Simulation summary

Ga$_2$AlPSb$_2$ (#156), +0.75% biaxial strain in the (0001) plane by r²SCAN+rVV10 → near-Fermi-level density of states (DOS, window half-width ≈ 0.2 eV) 0.032 states/eV per atom
Y$_3$Mn$_{13}$C$_2$ (#191) by PBE → heat of formation 0.02 eV per atom
Mg$_3$Zn$_3$SSe$_5$ (#8), +1.5% biaxial strain in the (001) plane by r2SCAN → CBM effective mass 0.17 m0
Zn$_2$STe (#115), -2.25% biaxial strain in the (110) plane, other dimensions held by PET-OMAD-S (machine-learned potential) → E(ε) − E(0) 10.22 meV/atom, average in-plane normal stress (+ tensile, − compressive) -3.273 GPa
HgZn$_3$S$_2$Se$_2$ (#38) by PBE0@PBE → computed minimum direct band gap 2.585 eV
AuSbMo$_2$O$_8$ (#3) by MACE-MPA-0 (machine-learned potential) → V/N 13.9 Å³ per atom
Cu$_2$GaAlO$_4$ (#187) by PBE → V/N 10.8 Å³ per atom
sinoite (disilicon dinitride oxide), +2% uniaxial strain along [001], other dimensions held by PBEsol → lowest q = 0 optical phonon frequency ν$_{opt}$ (minus sign if imaginary) 161.6 cm⁻¹, mean clamped-ion dielectric constant 3.387, long-wavelength index of refraction (isotropic average) 1.840 [experiment: unstrained Si2N2O (Cmc21): refractive index = 1.74 (at 589 nm, least principal value)]
Sn2GeSi (Pmm2), +3% biaxial strain in the (001) plane, other dimensions held by PBE (remark: doubtful) → near-Fermi-level density of states (DOS, window half-width ≈ 0.2 eV) 0.076 states/eV per atom
rutile (titanium(IV) oxide), +2.25% shear strain between [100] and [001] by GFN1-xTB (tight binding) → computed minimum direct band gap 1.482 eV [experiment: unstrained TiO2 (rutile, P42/mnm): smallest direct gap = 3.2 eV]
Fe7CoNi6 (P4/mmm), +1.2% uniaxial strain along [001] by PBEsol → computed band gap E$_g$ 0.00 eV
HfSiC2 (P63mc) by r2SCAN → hole eff. mass (directional harmonic avg.) 0.470 m0
NaBiHf2O6 (P4mm) by PW91 (remark: doubtful) → hole eff. mass (directional harmonic avg.) 1.888 m0
In$_2$BAsBi$_2$ (#156), at 2 GPa by PET-OMAD-S (machine-learned potential) → V/N 27.1 Å³ per atom
6H-SiC (P63mc), started as P63mc by WC (remark: doubtful: it includes the strain energy of another functional's geometry) → ΔE relative to P3m1 -0.25 meV/atom
C14 HfFe2 (P63/mmc) by PBE → heat of formation -0.34 eV per atom